SbSe2 in C2/m, compare: mixture by DFT (LDA) → LDA equilibrium volume 25.15 Å³/atom, LDA-calculated formation enthalpy ΔHf at 0 K -0.200 eV/atom
monoclinic Al2 Ca4 O11 Si2 in C2, compare: mixture by DFT (LDA) → LDA equilibrium volume 10.37 Å³/atom, LDA-calculated formation enthalpy ΔHf at 0 K -3.407 eV/atom
LiCa2Si2 in C2/m, compare: mixture by DFT (LDA) → LDA equilibrium volume 20.87 Å³/atom, LDA-calculated formation enthalpy ΔHf at 0 K -0.500 eV/atom
monoclinic B2 Li3 O6 Sc1 in P2_1/c, compare: elements by DFT (LDA) → LDA equilibrium volume 9.16 Å³/atom, LDA-calculated formation enthalpy ΔHf at 0 K -2.884 eV/atom; vs experimental value: volume = 9.69 Å³/atom (293 K, diffraction)